Al2 Cu9 Nd1 (I41/amd) | r2SCAN | formation energy from the elements: -0.20 eV per atom
Sr<sub>3</sub>ScRhO<sub>6</sub> (R-3c) | r2SCAN | r2SCAN E<sub>g</sub> w/o SOC: 2.76 eV
dugganite-type Pb<sub>3</sub>Mn<sub>3</sub>(TeO<sub>6</sub>)(PO<sub>4</sub>)<sub>2</sub> | r²SCAN+U | electron DOS effective mass: 0.49 m_e | electron effective density of states (Nc) at 300 K: 8.5e+18 cm⁻³ | CB1–CB2 separation within the CBM spin channel: 1.11 eV | energy of the opposite-spin conduction band minimum above the CBM: 0.01 eV | hole mass: 4.3 m_e | hole density-of-states effective mass: 4.1 m_e
CaCu<sub>4</sub>Al<sub>6</sub> (P-6m2) | r2SCAN | Re ε<sub>r</sub> at 633 nm wavelength: -9.6 | ε<sub>2</sub> at 633 nm: 29
HfCoIr (Imma) | r2SCAN | unscreened Drude plasma energy: 3.20 eV | lowest principal unscreened plasma frequency: 2.74 eV | lowest plasmon energy: 16.38 eV | solar absorptance of an opaque sample: 39 % | T<sub>vis</sub> of a 10 nm film: 14 % | spectral extent of optical hyperbolicity: 0.00 eV
ordered ZnTe<sub>0.2</sub>Se<sub>0.8</sub> (R3m) | r²SCAN + SOC | energy separation of the spin-split valence bands: 0.00 meV | spin-orbit-induced spin splitting in the conduction band: 0.00 meV | CB spin-splitting coefficient α: 0.07 eV Å
FeNiCu (P4/nmm) | r2SCAN | Fe 3d orbital occupancy per atom: 6.7 | normalized first moment of the occupied Fe 3d projected density of states about E<sub>F</sub>: -2.82 eV | Ni 3d orbital occupancy per atom: 8.9 | normalized first moment of the occupied Ni 3d projected density of states about E<sub>F</sub>: -1.93 eV | Cu 3d orbital occupancy per atom: 9.8 | normalized first moment of the occupied Cu 3d projected density of states about E<sub>F</sub>: -3.03 eV
LaMgGa<sub>6</sub> (Pmm2) | r2SCAN | absorption cross section per particle volume (C<sub>abs</sub>/V) for a small sphere immersed in water, 400 to 700 nm: 9.4 μm²/μm³ | absorption cross section per particle volume (C<sub>abs</sub>/V) for a small sphere immersed in water, 700 to 1350 nm: 2.4 μm²/μm³
kröhnkite (Na<sub>2</sub>Cu(SO<sub>4</sub>)<sub>2</sub>·2H<sub>2</sub>O) | r2SCAN | volume per atom: 10.0 Å³ per atom [measured: volume = 10.13 Å³/atom (diffraction)]
Mg<sub>2</sub>(BO<sub>3</sub>)F (Pnma) | GW (G0W0 from r²SCAN) | computed E<sub>gap</sub>: 8.40 eV
CaAu10Bi (Pmmm) | r2SCAN | DOS(E<sub>F</sub>): 0.35 per eV per atom
Sc4AuInC2 (P-6m2) | r2SCAN | avg. Im ε<sub>inter</sub> for λ from 800 to 2500 nm: 21
Y<sub>3</sub>FeIn<sub>3</sub>Ge<sub>2</sub> (P-62m) | r2SCAN | first-neighbor distance r(Fe–In): 2.75 angstrom | first-neighbor distance r(In–Ge): 2.85 angstrom | first-neighbor distance r(Y–Fe): 2.98 angstrom
Ca<sub>3</sub>Ag<sub>2</sub>In<sub>7</sub> (R-3m) | r2SCAN | first-neighbor distance r(Ag–In): 2.84 angstrom | nearest-neighbour In–In distance: 2.97 angstrom | first-neighbor distance r(Ca–Ag): 3.51 angstrom | first-neighbor distance r(Ca–In): 3.51 angstrom
LaPd<sub>6</sub>Si<sub>6</sub> (Ibam) | r2SCAN | La-site V<sub>zz</sub>: 4.93 ×10²¹ V/m² | La quadrupolar asymmetry parameter η<sub>Q</sub>: 0.83 | magnitude of the La quadrupole coupling constant: 24.6 MHz | highest pure quadrupole resonance frequency of lanthanum: 4.87 MHz
CH<sub>7</sub>N<sub>5</sub>O<sub>3</sub> (P-1) | r²SCAN+rVV10 | electron m* at 19° relative to [1−10]: 3.5 m_e | electron effective mass at 13° from the normal to the ab plane: 6.2 m_e | electron m* at 29° relative to [11−1]: 9.8 m_e
Ti<sub>5</sub>MoNi<sub>4</sub> (P4/mmm) | r2SCAN | volume dependence of the magnetic moment, ∂ln m/∂ln V: 2.48 | B: 167 GPa
CsBr<sub>2</sub>F<sub>7</sub> (P2<sub>1</sub>/c) | r2SCAN | electron m* at 15° relative to [10−1]: 9.3 m_e | m<sub>e</sub>*[010]: 35 m_e
AuInTe<sub>2</sub> (P-4m2) | r²SCAN+rVV10 | volume per atom: 32.8 Å³ per atom
SnVF<sub>4</sub> (Cmmm) | r²SCAN+U | formation energy from the elements: -2.58 eV per atom
CuPtF<sub>6</sub> (Cc) | r²SCAN+U | Cu 3d orbital occupancy per atom: 9.1 | barycentre of the filled part of the Cu 3d band referenced to the valence band edge E<sub>v</sub>: -3.47 eV | Pt 5d orbital occupancy per atom: 7.4 | barycentre of the filled part of the Pt 5d band referenced to the valence band edge E<sub>v</sub>: -3.22 eV | F 2p orbital occupancy per atom: 5.6 | barycentre of the filled part of the F 2p band referenced to the valence band edge E<sub>v</sub>: -3.70 eV
CeAgSn (P63mc) | HSE06 | computed E<sub>gap</sub>: 0.00 eV
ScRu<sub>4</sub>Sn<sub>6</sub> (I-42m) | r2SCAN | electronic density of states N(E<sub>F</sub>) with SO coupling: 0.66 per eV per atom
Ca<sub>2</sub>Ni<sub>2</sub>Ag (Immm) | r2SCAN | position of the reflectivity dip: 630 nm | reflectance at the dip: 51 %